First-principles data

crystal  space group  system  theory  remark  result  expt.
CaMn2O5  Pmmn, #59  -  AM05  -  largest local spin magnetic moment μ_spin 2.421 Bohr magnetons  -
MnPd2In  Fm-3m  +3% biaxial strain in the (001) plane, other dimensions held  r2SCAN  -  density of states within about 0.2 eV of the Fermi energy 0.426 states/eV per atom; average v_F 8.436 10⁵ m/s; near-E_F spin polarization -16.45 %; largest local spin magnetic moment μ_spin 4.391 Bohr magnetons; orbital contribution to the magnetic moment of the most magnetic element 0.006 Bohr magnetons; ΔE vs. the undeformed cell 23.44 meV per atom  unstrained MnPd2In (Fm-3m): ordered moment = 4.3 μB (powder, for Mn, neutron diffraction)
Co2AlInO8  P-1, #2  spins alternating (010) planes  PBEsol  -  calculated energy band gap 0.00 eV  -
In5As2P2Sb  P1, #1  P1 order with 56% unlike pairs  HSE06  -  density 5.300 g/cc; mean nearest-neighbour (NN) spacing 2.601 angstrom; lattice parameter along the a axis 7.475 angstrom; unit-cell edge length b 7.482 angstrom; unit-cell parameter c 11.41 angstrom  -
Xe (xenon)  Im-3m, #229  at 2 GPa  r2SCAN  doubtful  hole conductivity effective mass (directional harmonic mean) 1.052 m0  -
C6H6N2O2Te  P-1, #2  -  rVV10  without LO-TO splitting  highest optical phonon frequency at Γ 3334 cm-1  -
Pb2Sn2SSe3  P4mm  -  PBEsol  -  C44 16.58 GPa; Poisson's ratio (Hill) 0.265; polycrystalline longitudinal elastic wave velocity v_l 3.629 km/s; transverse wave speed c_T in a polycrystalline solid 2.051 km/s; Θ_D (elastic) 227.2 K  -
NbPd2Au  R-3m, #166  -  r2SCAN  -  density 12.81 g/cc; mean nearest-neighbour (NN) spacing 2.793 angstrom; lattice parameter along the a axis 2.852 angstrom; unit-cell parameter c 27.74 angstrom; average distance from the Nb site to its 12 nearest neighbors 2.813 angstrom  -
BaLaNiSbO6  Cm  at 8 GPa  PBE0-1/3  -  calculated energy band gap 6.06 eV  -
Zr2AuAg  Pmma  -  PBEsol  -  volume per atom 19.3 Å3/atom  -
RuPd3Ge2Si2  P4mm, #99  +1.5% biaxial strain in the (001) plane  PBEsol+DMFT  -  calculated energy band gap 0.00 eV  -
Au2CdSiS2Se2  C2  -  mTASK  -  effective mass of electrons 0.29 m0  -
AgSi2Sb2As  Cc, #9  -  r2SCAN  -  formation enthalpy 0.15 eV per atom  -
CaSc2Te4  I422, #97  -  PBEsol  doubtful  static ε_r 22.8  -
Sn4S5Te3  P3m1  +1% uniaxial strain along [1-100]  r2SCAN+D3(BJ)  -  lattice parameter along the a axis 3.844 angstrom; unit-cell parameter c 24.91 angstrom; density 5.342 g/cc; mean nearest-neighbour (NN) spacing 2.703 angstrom; shortest Sn–neighbor distance in the first coordination shell 2.606 angstrom; maximum distance from Sn to its first-shell neighbors 2.900 angstrom  -
BaPbCl4  P4/mmm, #123  -  LDA  -  hole conductivity effective mass (directional harmonic mean) 1.281 m0; VRH shear modulus G 13.81 GPa; VRH-averaged elastic modulus E 38.00 GPa; C11 69.43 GPa; C12 45.05 GPa  -